First-principles data

We ran PBE on trigonal CuSi<sub>2</sub>P<sub>3</sub> in No. 156 and found that its average volume per atom is 18 Å3/atom. We ran r2SCAN on fcc Al and found that its average volume per atom is 16 Å3/atom. In the lab, it shows a volume of 16.60 Å³/atom (diffraction). When B20 NiSi in P213 is calculated with PBE, the average volume per atom is 12 Å3/atom. As measured, NiSi (Pnma) has a volume of 12.10 Å³/atom (diffraction). When monoclinic ordered Ga<sub>0.8</sub>Al<sub>0.2</sub>As<sub>0.2</sub>P<sub>0.6</sub>Sb<sub>0.2</sub> in No. 8 is calculated with PBEsol, the average volume per atom is 22 Å3/atom. When GeCSi6 in Cm is calculated with PBE, the average volume per atom is 18 Å3/atom. We ran GFN1-xTB (tight binding) on monoclinic Al<sub>2</sub>GaAs<sub>3</sub> in No. 9 and found that its average volume per atom is 22 Å3/atom. We ran SevenNet-0 (machine-learned potential) on Sn2GeSi5 in Cm and found that its average volume per atom is 24 Å3/atom. When cubic ordered Na<sub>0.25</sub>Li<sub>0.75</sub>H in No. 221 is calculated with PBEsol+D3(BJ), the average volume per atom is 9 Å3/atom.